Compound & Space group & Case & Theory & Remark & Result & experiment \\
\hline
SnAgAu$_2$ & P4/mmm & neutral gold on the silver site, 32-atom supercell & vdW-DF-cx & - & density of states within about 0.4 eV of the Fermi level 0.296 states/eV per atom & - \\
TiSi$_3$O$_8$ & P3m1 & - & LDA & doubtful: it includes the strain energy of another functional's geometry & energy of mixing from SiO2 and TiO2 in the P63/mmc structure 21.16 meV/atom & - \\
diniobium pentoxide & C2/m & - & vdW-DF-cx & doubtful: it relaxed to a cell whose proportions differ from the given one's by over 8% & volume 17 Å³/atom & Nb2O5 (C2/c): volume = 11.91 Å³/atom (diffraction) \\
Cr$_6$LaS$_8$ & R-3 & neutral boron interstitial, 30-site supercell, all Δμ = 0 relative to the elemental phases & HSE06 & doubtful: it includes the strain energy of another functional's geometry & formation energy 3.1 eV & - \\
Sn$_5$S$_6$(110) & C2/m & 11.8 Å thin film & HSE06 & doubtful: the cells may differ in a second way, such as a distortion that only some of them made, so their differences needn't come from the stated change & electron affinity 4.1 eV & - \\
2H-niobium(IV) sulfide & - & iridium substituting for niobium, 1-in-8 replacement & vdW-DF3-opt1 & doubtful: the cells may differ in a second way, such as a distortion that only some of them made, so their differences needn't come from the stated change & density of states within about 0.4 eV of the Fermi level 0.401 states/eV per atom & - \\
lithium hexafluorostannate(001) & P4$_2$/mnm & 13.8 Å thin film & r2SCAN & - & electron affinity 2.9 eV & - \\
Mg2PdO4 & Cmmm & Ir substituting for Pd, 1 in 4 & HSE06 & - & lattice constant a 5.963 Å; lattice constant b 8.469 Å; lattice constant c 3.009 Å; mean distance from the doped site to its 6 nearest neighbours 1.999 Å; change in volume per atom 0.586 % & - \\
Ag$_3$AuBa$_3$ & C2/m & - & rMS-RPBEl & - & computed band gap 0.0 eV & - \\
BiNiTe & P3m1 & indium substituting for bismuth, 1-in-9 replacement & rev-vdW-DF2 & - & density of states within about 0.4 eV of the Fermi level 0.531 states/eV per atom & - \\
Sn3GeSe4 & P2/c & (110) surface, 10.5 Å film & r2SCAN & - & ionization energy 4.2 eV & - \\
TaNi8 & I4/mmm & Co substituting for Ni (next to 11 Ni and 1 Ta), 1 in 24 & PBEsol & - & density of states within about 0.4 eV of the Fermi level 1.215 states/eV per atom; spin polarisation near the Fermi level -23.79 %; net spin moment of the cell 5.192 μB; largest spin moment on one atom 1.403 μB & - \\
MnRb$_2$Se$_2$ & Ibam & cobalt substituting for manganese, 1-in-6 replacement & HSE03 & not the ground state & computed widest gap near the Fermi level 2.419 eV; computed gap between filled and empty levels 2.419 eV; net spin moment of the cell 28 μB; largest spin moment on one atom 4.461 μB & - \\
Zr4GeC2S & P-6m2 & (11-20) surface, 5.0 Å film & PBEsol & - & work function 3.3 eV & - \\
KMnCl3 & P21/m & - & HISS & not the ground state & net magnetic moment 1.0 μB/atom & - \\
GaCd$_2$CuTeS$_3$ & Cm & - & PET-OMat-S (machine-learned potential) & - & formation energy -0.5 eV/atom & - \\
Al$_4$InCo$_5$(110) & P4/mmm & 8.0 Å thin film & optPBE-vdW & - & work function 4.9 eV & - \\
AgPd$_2$Ca$_3$ & P4/mmm & neutral calcium vacancy (13-fold site), 24-atom supercell & PBEsol & - & density of states within about 0.4 eV of the Fermi level 0.392 states/eV per atom & - \\
SnPb$_3$MgS$_5$ & R3m & - & SCAN & - & computed smallest direct gap 0.617 eV & - \\
GaAlTeSe$_4$ & I-4 & - & r2SCAN & - & bulk modulus 22 GPa & - \\
Cd$_5$Zn$_3$S$_8$ & Pm & - & HSE06 & - & volume 23 Å³/atom & - \\
TmAu2 & I4/mmm & - & SevenNet-l3i5 (machine-learned potential) & - & formation energy -0.9 eV/atom & - \\
Ta$_3$CSe$_3$ & - & neutral tantalum vacancy in a sheet, 28-atom supercell & PBEsol & doubtful & work function 5.0 eV & - \\
Fe$_3$RuY$_2$ & P6$_3$/mmc & zirconium substituting for yttrium, 8.33% Zr doping & PBEsol & - & density of states within about 0.4 eV of the Fermi level 1.065 states/eV per atom; spin polarisation near the Fermi level -17.02 %; net spin moment of the cell 28.04 μB; largest spin moment on one atom 1.849 μB & - \\
HfTeSe$_4$ & - & yttrium substituting for hafnium in a sheet, 25% Y doping & r2SCAN & - & work function 6.0 eV & - \\
NbTaHf$_2$Ge$_2$(100) & Immm & 5.7 Å thin film & PBEsol & - & computed band gap 0.0 eV & - \\
Ca$_2$SrTe$_3$(010) & Immm & 16.1 Å thin film & HSE06 & - & computed smallest direct gap 2.517 eV & - \\
Ag$_4$Rb$_2$S$_3$ & C2/m & arsenic substituting for sulfur (site 2 of 3), 1-in-12 replacement & r²SCAN+SOC & doubtful: it includes the strain energy of another functional's geometry & substitution energy 1.7 eV & - \\
PdCoRh$_2$Sc$_4$(10-10) & R-3m & 6.5 Å thin film & HSE06 & - & computed band gap 0.0 eV & - \\
Ni$_4$Pt$_4$Fe & I4/mmm & neutral platinum vacancy, 27-site supercell, all Δμ = 0 relative to the elemental phases & r2SCAN & - & formation energy 2.0 eV & - \\
Ti$_8$Si & I4/mmm & - & r2SCAN & - & volume 16 Å³/atom & - \\
PrCd2 & P6/mmm & (10-10) surface, 8.8 Å film & PBEsol+U+SOC & - & work function 4.2 eV & - \\